DFT results

r²SCAN gives silica [No. 122] a calculated energy gap of 6.56 eV. When SiO2 (phase not stated) is measured, the band gap is 9.0 eV (300 K).

an optimally tuned hybrid with spin-orbit coupling predicts that HfK2As2O6 [No. 166] has a calculated energy gap of 5.77 eV.

r²SCAN predicts that BiRbSbF7 [No. 4] has a calculated energy gap of 5.02 eV.

r²SCAN gives LaSi3N5 [P212121] a calculated energy gap of 3.70 eV. Experiment gives it an optical gap of 4.5 eV (as the onset of absorption, at an unstated temperature, by diffuse reflectance).

HSE06 predicts that KGe2I5 [No. 140] has a calculated energy gap of 1.74 eV.

HSE06 gives CsRbPtC2 [P-3m1] a calculated energy gap of 1.87 eV.

r²SCAN+rVV10 predicts that HgCs2O [No. 160] has a calculated energy gap of 0.33 eV.

r²SCAN+rVV10 gives Cr2Se2ICl [Pmm2] a calculated energy gap of 0.42 eV.

HSE06 predicts that Au2Sr3O6 [No. 1] has a calculated energy gap of 2.71 eV.

HSE06 gives KCd4P3 [R-3m] a calculated energy gap of 0.62 eV.

GGA-PBEsol predicts that MoLiO3 [No. 62] has a calculated energy gap of 0.00 eV.

HSE06 predicts that Bi2Sn3Se6 [C2/m] has a calculated energy gap of 0.00 eV.

HSE06 gives InVO4 [I41/a] a calculated energy gap of 3.15 eV.

HSE06 predicts that Zn7O6Cl2 [No. 115] has a calculated energy gap of 2.32 eV.

r²SCAN predicts that BiLiCs2O4 [No. 82] has a calculated energy gap of 2.32 eV.

HSE06 predicts that calcium hydride fluoride [No. 129] has a calculated energy gap of 3.81 eV.

HSE06 gives CuAgTl2I4 [No. 121] a calculated energy gap of 1.80 eV.

HSE06 gives ThVN3 [Ima2] a calculated energy gap of 1.74 eV.

HSE06 predicts that BeAsP [No. 4] has a calculated energy gap of 1.72 eV.

HSE06 predicts that Ge2ICl7 [R3] has a calculated energy gap of 3.86 eV.

r²SCAN predicts that Pd2Sb [No. 225] has a calculated energy gap of 0.00 eV.

r²SCAN gives ordered Ba0.25Sr0.75HI [No. 99] a calculated energy gap of 3.58 eV.

HSE06 gives GaSrAsO [No. 160] a calculated energy gap of 1.94 eV.

HSE06 gives LiBH4 [P213] a calculated energy gap of 7.42 eV.

r²SCANh gives Ca3AsCl3 [No. 221] a calculated energy gap of 2.77 eV.

HSE06 predicts that AuLiS [No. 63] has a calculated energy gap of 2.49 eV.

HSE06 gives K3Y2V3O12 [Ia-3d] a calculated energy gap of 5.09 eV.

DD-r²SCANH with spin-orbit coupling gives MgCu2S2 [No. 164] a calculated energy gap of 2.33 eV.

HSE06 gives K4CdBi2 [R-3m] a calculated energy gap of 0.90 eV.

HSE06 gives HgTl2F2 [No. 139] a calculated energy gap of 2.21 eV.

G0W0 with spin-orbit coupling gives BiPbAgF8 [No. 82] a calculated energy gap of 2.25 eV.

r²SCAN gives Mo2LaSi2B [No. 123] a calculated energy gap of 0.00 eV.